First-principles data

Q: What does BEEF-vdW give for ZrCo2SiGe [Cmme] ((2,2) superlattice) (remark: doubtful: it includes the strain energy of another functional's geometry)?
A: The enthalpy of formation is -0.6 eV per atom.

Q: What does r2SCAN give for In2O3 [P-3m1]?
A: The enthalpy of formation is -1.7 eV per atom.
Experimentally, In2O3 (Ia-3) has a formation enthalpy of -930.9 kJ/mol (298 K).

Q: What does PBEsol give for HfPbO3 [Amm2]?
A: The enthalpy of formation is -2.6 eV per atom.

Q: What does PET-OMat-S (machine-learned potential) give for InBAl4P2Sb4 [Pmm2] ((2,2) superlattice)?
A: The enthalpy of formation is 0.0 eV per atom.

Task: estimate the LDA result for Rb2SrCaAsP [Pmm2] (1 + 1 superlattice) (remark: doubtful: it includes the strain energy of another functional's geometry).
Answer: enthalpy of formation -0.8 eV per atom

Q: What does PBEsol give for chalcopyrite MgSiAs2?
A: The enthalpy of formation is -0.3 eV per atom.

Q: What does r2SCAN give for Au2In3 [P-3m1]?
A: The enthalpy of formation is -0.2 eV per atom.

Task: estimate the BEEF-vdW result for orthorhombic SnTi3 (remark: doubtful: it includes the strain energy of another functional's geometry).
Answer: enthalpy of formation -0.3 eV per atom

Task: estimate the RPA@r2SCAN result for IrCrNb2 [P4/mmm].
Answer: enthalpy of formation -0.2 eV per atom

Q: What does MS-PBEl give for B2 HfRu [Pm-3m] (remark: doubtful: it includes the strain energy of another functional's geometry)?
A: The enthalpy of formation is -0.9 eV per atom.
As measured, HfRu (Pm-3m) has a formation enthalpy of -183.6 kJ/mol (calorimetry).

Q: What does GAM give for CrWNi6 [P4/mmm] (1 + 1 superlattice)?
A: The enthalpy of formation is 0.1 eV per atom.

Q: What does r2SCAN give for ZrS [P6_3/mmc]?
A: The enthalpy of formation is -1.8 eV per atom.

Q: What does r2SCAN give for CuYMgAsP [P3m1] ((1,1) superlattice)?
A: The enthalpy of formation is -1.0 eV per atom.

Q: What does PET-OMat-S (machine-learned potential) give for L12 Pt3Pb [Pm-3m]?
A: The enthalpy of formation is -0.1 eV per atom.

Task: estimate the PBEsol result for Au2Ir3 [R-3m].
Answer: enthalpy of formation 0.3 eV per atom

Q: What does AM05 give for Ti2Mn [I4/mmm] (remark: doubtful: it includes the strain energy of another functional's geometry)?
A: The enthalpy of formation is -0.2 eV per atom.

Task: estimate the r2SCAN result for 2H AlCu3 martensite.
Answer: enthalpy of formation -0.2 eV per atom
Experiment gives AlCu3 (phase not stated) a formation enthalpy of -16.8 kcal/mol (298 K).

Q: What does HSE06+D3(BJ) give for NbSe2H [R3m]?
A: The enthalpy of formation is -0.9 eV per atom.

Q: What does MACE-MPA-0 (machine-learned potential) give for Sn2Pd3Ni3 [P2_1/m] ((2,2) superlattice)?
A: The enthalpy of formation is -0.3 eV per atom.

Q: What does r2SCAN give for AlGa2BP3Sb [P3m1] ((1,1) superlattice)?
A: The enthalpy of formation is -0.1 eV per atom.

Task: estimate the PBEsol result for Zn2In2As2SeS [Pm] (1 + 1 superlattice).
Answer: enthalpy of formation -0.4 eV per atom

Task: estimate the OFR2 result for Nb2MgC [R-3m].
Answer: enthalpy of formation -0.3 eV per atom

Task: estimate the PET-MAD-S 1.6 (machine-learned potential) result for HfTiZr2Ta4Ge4 [P4mm] (2 + 2 superlattice).
Answer: enthalpy of formation -0.6 eV per atom

Task: estimate the PBEsol result for delafossite AgAlO2 [R-3m].
Answer: enthalpy of formation -2.0 eV per atom

Task: estimate the LDA result for CuNiPtFe [I-4m2].
Answer: enthalpy of formation -0.1 eV per atom

Q: What does SOGGA11 give for MoWPt4Co2 [C2/m] (2 + 2 superlattice) (remark: doubtful: it includes the strain energy of another functional's geometry)?
A: The enthalpy of formation is -0.2 eV per atom.

Q: What does PBEsol give for Re2S2TeSe [P-4m2] ((2,2) superlattice)?
A: The enthalpy of formation is -0.5 eV per atom.

Q: What does r2SCAN give for AuAgKFrTe2 [P3m1] ((1,1) superlattice)?
A: The enthalpy of formation is -0.8 eV per atom.

Task: estimate the PBEsol result for Zn2HgSeTe2 [C222].
Answer: enthalpy of formation -0.3 eV per atom

Q: What does LDA give for Ni2YSi2 [P4/nmm] (remark: doubtful: it includes the strain energy of another functional's geometry)?
A: The enthalpy of formation is -0.9 eV per atom.

Task: estimate the AM05 result for Ga4P2SbAs [Cm] ((1,1) superlattice).
Answer: enthalpy of formation -0.3 eV per atom

Q: What does r2SCAN give for Mg3Cd3Se2Te4 [Cm]?
A: The enthalpy of formation is -0.9 eV per atom.